First-principles data

FeK₂Ge₃Se₈ [P2₁, no. 4] by PBE0 → E_f -0.70 eV/atom
CoZr₂ [I4/mcm, no. 140] by r2SCAN+D3 → E_f -0.17 eV/atom; vs observed: formation enthalpy -79.19 kJ/mol, or -0.2736 eV/atom (298 K, direct synthesis calorimetry)
USi3 [Pm-3m] by MS2 → E_f -0.16 eV/atom; vs observed: formation enthalpy -31.2 kcal/mol (298 K)
Zn₂EuP₂ [P-3m1, no. 164] by optB86b-vdW → E_f -0.77 eV/atom